Calculated properties

Within PBEsol, BaSrRuO₄ (space group I4mm, tetragonal) is found to have an a-axis lattice constant of 3.887 Å, a lattice parameter c of 13.06 Å, a ρ of 6.565 g/cm^3, a mean nearest-neighbour (NN) spacing of 2.153 Å and a min. internuclear distance of 1.945 Å. Within PBE, V2Si3C5 (space group P3m1) is found to have an electronic density of states near the Fermi level (within about 0.4 eV) of 0.392 states/eV per atom, a near-E_F spin polarization of 7.65 % and a maximum local spin moment of 0.125 μB. Within revPBE, L1₂-ordered AgPt₃ is found to have a formation energy per atom of 0.0 eV per atom. Within rev-vdW-DF2, MnZnBr₄ (space group P2/m, monoclinic) is found to have a total magnetic moment per atom of 0.8 μB/atom. Tl₂ZnGeSe₄ (space group I4̄2m, tetragonal) was studied in PET-OMAD-S (machine-learned potential), where its formation energy per atom equals -0.4 eV per atom. A neutral native O interstitial (Oᵢ) in NbPO₅ (space group P4/nmm, tetragonal) (28-atom host supercell) was studied in HSE06@PBE, where its calculated largest E_g near the Fermi energy equals 4.190 eV and its calculated energy of the lowest unoccupied state relative to the highest occupied state equals 4.190 eV. Within MACE-MPA-0 (machine-learned potential), Ba2TiNbO6 (space group P4/mmm) is found to have an average volume per atom of 14 A^3/atom. Within PBE, a Zr dopant on a Ti site (Zr_Ti) in TiSi (space group Cmmm, orthorhombic) (1/16 substitution) is found to have a substitution energy of 0.1 eV. Within RPBE, Pd(111) (space group Fm3̄m, cubic) (11.2 Å thick) (remark: doubtful: it includes the strain energy of another functional's geometry) is found to have a specific surface energy of 1.1 J/m^2. In experiments on Pd (fcc, Fm-3m), the mean surface energy is 2.1 J/m². Within HSE03, ordered PbS₀.₇₅Se₀.₂₅(112̄0) (space group R3̄m, rhombohedral) (8.4 Å thick) is found to have a calculated E_g (direct) of 1.743 eV. Al substituting for Pt (next to 6 Se) in Pt3S2Se4 (space group P-3m1) (1 in 12) was studied in PBE+D3(BJ), where its a-axis lattice constant equals 3.690 Å, its lattice parameter c equals 14.47 Å, its average distance from the dopant site to its 6 nearest neighbors equals 2.530 Å and its change in cell volume per atom equals 0.545 %. Within HSE06, InGaAl2O6 (space group Cm) is found to have a calculated largest E_g near the Fermi energy of 4.535 eV and a calculated energy of the lowest unoccupied state relative to the highest occupied state of 4.535 eV. A neutral missing Te atom (v_Te) (site 2 of 4) in ordered Mg₀.₂Cd₀.₈S₀.₂Te₀.₈ (space group Cm, monoclinic) (30-atom host supercell) was studied in PBE+D3(BJ), where its calculated largest E_g near the Fermi energy equals 1.290 eV and its calculated energy of the lowest unoccupied state relative to the highest occupied state equals 1.290 eV. Within r²SCAN, Li₃Al₂(0001) (space group R3̄m, rhombohedral) (18.8 Å thick) is found to have a workfunction of 4.3 eV. Sn₃SSe₅ (space group P3m1, trigonal) was studied in vdW-DF-cx, where its calculated largest E_g near the Fermi energy equals 0.442 eV and its calculated energy of the lowest unoccupied state relative to the highest occupied state equals 0.442 eV. Experiment gives Sn3SSe5 (alloy, P-3m1) an optical gap of 1.41 eV (300 K, piezoreflectance). cubic GaSb was studied in PBE, where its average volume per atom equals 30 A^3/atom. Sn₂Si₃Ge₄C (space group P3m1, trigonal) was studied in PBE, where its average volume per atom equals 22 A^3/atom. Within AM05, a neutral missing Se atom (v_Se) (site 2 of 3) in ordered MgS₀.₂₅Se₀.₇₅ (space group R3m, rhombohedral) (32-atom host supercell) is found to have a calculated largest E_g near the Fermi energy of 1.491 eV and a calculated energy of the lowest unoccupied state relative to the highest occupied state of 1.491 eV. diamond cubic Si(001) (space group Fd3̄m, cubic) (H-passivated thin film, t = 4.1 Å) was studied in PBE, where its conduction band minimum below the vacuum level equals 3.2 eV. Within PBE+D3(BJ), a two-dimensional structure of In₂GaSe₃ (space group P1, triclinic) (1 ML) is found to have a calculated band gap of 1.7 eV. Within HSEsol, SrBiSbO₆ (space group P312, trigonal) is found to have a calculated band gap of 3.2 eV. Within PBEsol, ordered AlP₀.₇₅Sb₀.₂₅ (space group R3m, rhombohedral) is found to have an a-axis lattice constant of 3.978 Å and a lattice parameter c of 39.22 Å. Within SevenNet-l3i5 (machine-learned potential), ordered In₀.₅Ga₀.₅Te₀.₅Se₀.₅ (space group P2/m, monoclinic) is found to have an incompressibility of 33 GPa. Within r²SCAN+rVV10, a Ta dopant on a W site (Ta_W) (site 1 of 3) in ordered WSe₁.₅Te₀.₅ (space group Cm, monoclinic) (1/8 substitution) is found to have a substitution energy of -1.0 eV. AlCu(112̄0) (space group P6̄m2, hexagonal) (12.4 Å thick) was studied in LDA, where its workfunction equals 4.3 eV. GaNbO₄(110) (space group C2/m, monoclinic) (3.6 Å thick) was studied in PBEsol, where its ionization potential equals 7.6 eV. Within r²SCAN+rVV10, MgZn₂Te₃ (space group P3m1, trigonal) is found to have a calculated band gap of 1.9 eV. Within PBEsol, CuMnSb (space group I4̄m2, tetragonal) is found to have an a-axis lattice constant of 4.240 Å and a lattice parameter c of 5.935 Å. 1T-HfS₂ (space group P3̄m1, trigonal) was studied in r²SCAN, where its calculated largest E_g near the Fermi energy equals 1.177 eV and its calculated energy of the lowest unoccupied state relative to the highest occupied state equals 1.177 eV. Measurements on it find a band gap of 1.96 eV. The (100) surface of BaCuNiAs2 (space group I-4m2) (6.3 Å film) was studied in SevenNet-l3i5 (machine-learned potential), where its specific surface energy equals 0.5 J/m^2. Within PBEsol, a Ga dopant on a Li site (Ga_Li) (next to 4 Li, 1 Na and 3 Sc) in NaLi₆Sc (space group R3̄m, rhombohedral) (1/24 substitution) is found to have an electronic density of states near the Fermi level (within about 0.4 eV) of 0.731 states/eV per atom. ordered AlAs₀.₅Sb₀.₅ (space group Pmn2₁, orthorhombic) was studied in PBE, where its a-axis lattice constant equals 4.232 Å, its b equals 8.479 Å, its lattice parameter c equals 5.956 Å, its ρ equals 3.895 g/cm^3, its mean nearest-neighbour (NN) spacing equals 2.533 Å and its average distance from As to its 4 nearest neighbors equals 2.511 Å.